- BeC2N2 [P-43m]: GGA-PBE V/N 15.4 Å³ per atom
- Li3S4Sb [P-42m]: r²SCAN V/N 20.9 Å³ per atom
- B6Cr12La [C2/m]: r²SCAN V/N 10.8 Å³ per atom
- La2O2I [P4/nmm]: r2SCAN+rVV10 V/N 26.3 Å³ per atom
- InZr2 [Cmmm]: r²SCAN V/N 22.4 Å³ per atom
- Ba2CuScO4 [P4/mmm]: r²SCAN V/N 17.0 Å³ per atom
- AlCsI4 [I-4]: r2SCAN+rVV10 V/N 43.4 Å³ per atom
- AlAs2AuCs2 [Ibam]: r²SCAN V/N 31.9 Å³ per atom
- Be4LaPt [P-6m2]: r²SCAN V/N 14.3 Å³ per atom
- LiVO(AsO4) [Cmme]: r2SCAN+U V/N 11.8 Å³ per atom [experiment: LiVO(AsO4) (Pnma): volume = 11.39 Å³/atom (diffraction)]
- Ba2MgP2 [Ibam]: GGA-PBE V/N 30.2 Å³ per atom
- MnPTh [Pnma]: r²SCAN V/N 19.9 Å³ per atom
- Hf2Sb3SnZr3 [Cmcm]: r2SCAN+rVV10 V/N 21.8 Å³ per atom
- Mg2NiRhO6 [R3]: r2SCAN+U V/N 10.0 Å³ per atom
- BaSnSr [Pnma]: GGA-PBE V/N 41.9 Å³ per atom
- Ag2Cl4Mn [P-3m1]: r2SCAN+U+rVV10 V/N 23.7 Å³ per atom